First-principles data

Formula	Symmetry	Case	Functional	Remark	Result	measured
LaRu2AlO6	#31	-	HSE	-	calculated energy band gap 0.00 eV	-
WMn2Si(110) surface	#225	8.1-Å-thick slab	r²SCAN	-	N(E) within ~0.2 eV of EF 0.373 states/eV per atom; spin polarisation near the Fermi level -66.11 %; maximum local spin moment 2.545 μ_B	-
Ba4SrGaAl5	P-6m2	neutral Ba vacancy (14-fold site), 33-atom cell	GGA-PBEsol	-	N(E) within ~0.4 eV of EF 0.734 states/eV per atom	-
SrCaO6	#5	-	HSE	-	atomic volume 13.4 Å³/atom	-
Au4Ag2Cd2Sn	#12	-	r2SCAN+SOC	doubtful: it includes the strain energy of another functional's geometry	ΔH_mix relative to Au4Ag2Cd3 (C2/m) and Au4Ag2Sn3 (C2/m) 7.845 meV atom⁻¹	-
La4Te7	Cmm2	Br substituting for Te (5-fold site), 1 in 21	rev-vdW-DF2	doubtful: it includes the strain energy of another functional's geometry	ΔE_sub -0.67 eV	-
CoIn2	Fddd	-	PET-OMat-S (machine-learned potential)	-	atomic volume 18.7 Å³/atom	volume = 18.46 Å³/atom (diffraction)
Cu5ZnO8	#216	neutral Cu monovacancy (4-fold site), 28-atom supercell, elemental reference states	r²SCAN	-	formation energy 3.22 eV	-
ZrPS(100) surface	#129	7.1-Å-thick slab	HSE	-	calculated minimum vertical band gap 0.615 eV	-
MgZnSe2	#31	-	r²SCAN	doubtful	hole eff. mass (directional harmonic avg.) 0.417 m_e	-
Sr3PtIn3Sn2	#189	-	r²SCAN	-	formation energy -0.72 eV atom⁻¹	-
La2TiIr4Ge3	#21	Mn on the Ir site (site 1 of 3), 1 of 12 replaced	TM	-	N(E) within ~0.4 eV of EF 0.699 states/eV per atom; spin polarisation near the Fermi level -2.88 %; total magnetic moment per cell 2.501 μ_B; maximum local spin moment 2.848 μ_B	-
HfCoSi2	#63	-	PET-OMat-S (machine-learned potential)	-	formation energy -0.65 eV atom⁻¹	-
BiSb3O2S4	#8	-	GGA-PBEsol	-	median energy of optical excitations 3.231 eV	-
Pd3AgTe	P21/m	-	GGA-PBEsol	-	atomic volume 16.5 Å³/atom	-
Zr4NbZn5(110) surface	#123	7.1-Å-thick slab	r²SCAN	-	surface energy 1.79 J/m²	-